First-principles data

triclinic C₁₄H₁₂CoN₂O₁₀ (P-1) | PBEsol+SOC | largest atomic spin magnetic moment: 0.987 μB | maximum absolute local orbital moment: 0.051 μB
cubic rubidium iron chloride RbFeCl₃ (Pm-3m), under uniaxial strain of -0.75% in the [001] direction | PBEsol | largest atomic spin magnetic moment: 3.218 μB | strain energy: 0.220 meV atom⁻¹ | σ_uniaxial (tensile > 0): -0.408 GPa [experiment: unstrained RbFeCl3 (P63/mmc): ordered moment = 2 μB (for Fe, 1.6 K, neutron powder diffraction)]